Computed values

With vdW-DF2, we obtain for trigonal rubidium iron molybdate (P-3m1) a calculated direct band gap of 1.11 eV.
With AFQMC, we obtain for cadmium silicon diphosphide chalcopyrite (r2SCAN-optimized structure) (remark: in a supercell of 8 atoms, carried to the infinite crystal by the RPA) an average volume per atom of 21 Å^3/atom.
With DFT (r2SCAN), we obtain for barite-type potassium chlorate(VII) an electronic part of the relative permittivity (ε$_{el}$) of 2.20.
Calculations on monoclinic chromium difluoride (P2$_1$/c) with DFT (PBEsol) yield a formation enthalpy of -2.1 eV/atom. Measurements on it find a formation enthalpy of -762 kJ/mol (298 K).
Calculations on orthorhombic La-4310 (Cmce) with HSE06+D3 yield a net magnetization of 0.2 μB per atom.
With vdW-DF3-opt2, we obtain for spinel cadmium thiochromite (Fd-3m) a formation enthalpy of -0.7 eV/atom.
Calculations on trigonal Rb$_3$Sb$_2$Br$_9$ (P-3m1) with r2SCANh yield a calculated direct band gap of 2.52 eV. Measurements on it find an optical gap of 2.48 eV.
With optB86b-vdW, we obtain for Cs$_{2}$ZnSn$_{3}$Se$_{8}$ (P2$_{1}$2$_{1}$2$_{1}$, #19) an average volume per atom of 32 Å^3/atom. Experimentally, it has a volume of 32.44 Å³/atom (293 K, diffraction).
With vdW-DF3-opt2, we obtain for cubic In$_3$La (Pm-3m) a lattice parameter along the a axis of 4.747 Å. In experiments on it, a = 4.739 Å.
Calculations on monoclinic EuKGeS$_4$ (P2$_1$) with PBE0 yield a calculated VBM–CBM gap of 1.7 eV. In the lab, it shows a band gap of 1.71 eV (monoclinic).
Calculations on orthorhombic molybdenum boron carbide (Cmcm) with optB88-vdW yield an average volume per atom of 10 Å^3/atom.
Calculations on L21 AlHfPd$_2$ with BEEF-vdW yield a v$_L$ of 4.20 km/s, a shear wave velocity of 1.51 km/s and a T$_{Debye}$ of 198 K. Measurements on it find a Debye temperature of 177 K (cubic Heusler, calorimetric, heat capacity).
Calculations on monoclinic Rb$_2$Zn$_3$Se$_4$O$_{12}$ (P2$_1$/c) with r2SCAN+D3 yield a lattice parameter along the a axis of 14.071 Å, a lattice parameter b of 6.990 Å, a unit cell dimension c of 14.595 Å and an angle between the a and c axes of 94.22 °.
With DFT (PBEsol), we obtain for tetragonal pentavanadium trisilicide a lattice parameter along the a axis of 9.312 Å and a unit cell dimension c of 4.679 Å. As measured, it has a = 9.428, c = 4.756 Å (tetragonal, W5Si3 type, high-temperature phase).
With BLYP, we obtain for monoclinic double perovskite strontium yttrium niobate a lattice parameter along the a axis of 5.887 Å, a lattice parameter b of 5.986 Å, a unit cell dimension c of 10.220 Å and an angle between the a and c axes of 124.98 °.
With SCAN, we obtain for monoclinic SmNaP$_2$S$_6$ (P2$_1$/c) (remark: 4f levels left out) a calculated direct band gap of 3.25 eV.
With vdW-DF3-opt2, we obtain for GaV4S8 (F-43m) an average volume per atom of 17 Å^3/atom. In the lab, it shows a volume of 17.34 Å³/atom (diffraction).
With hybrid DFT (HSE06), we obtain for pyrite iron disulphide a formation enthalpy of -0.4 eV/atom. In experiments on it, the formation enthalpy is -178.2 kJ/mol (pyrite, 298.15 K).
With DFT (LDA), we obtain for body-centered orthorhombic beryllium dihydride a lattice parameter along the a axis of 3.914 Å, a lattice parameter b of 8.634 Å and a unit cell dimension c of 7.433 Å. Experiment gives BeH2 (Ibam) a = 4.16, b = 9.082, c = 7.707 Å (diffraction, on the paper's own axes).
With r2SCAN's gap plus its shift to 300 K, by r2SCAN's harmonic phonons, and in part a learned potential's expansion of a structure that it relaxed and DFT didn't, we obtain for defect chalcopyrite zinc gallium sulfide (r2SCAN-optimized structure) a calculated VBM–CBM gap of 2.6 eV.
Calculations on monoclinic Yb$_3$K$_6$P$_5$S$_{20}$ (C2/c) with r2SCAN+D3 yield a formation enthalpy of -1.2 eV/atom.
With r2SCANh, we obtain for tetragonal thallium selenide iodide (P4/mnc) an average volume per atom of 39 Å^3/atom. Measurements on Tl6SeI4 (P4/mnc) find a volume of 37.04 Å³/atom (diffraction).
Calculations on monoclinic FeTe$_2$O$_5$Br (P2$_1$/c) with r2SCAN+D4 yield a lattice parameter along the a axis of 13.414 Å, a lattice parameter b of 6.597 Å, a unit cell dimension c of 14.304 Å and an angle between the a and c axes of 108.18 °.
Calculations on half-Heusler SnIrMn with DFT (PBE) yield an average volume per atom of 19 Å^3/atom. As measured, it has a volume of 19.69 Å³/atom (diffraction).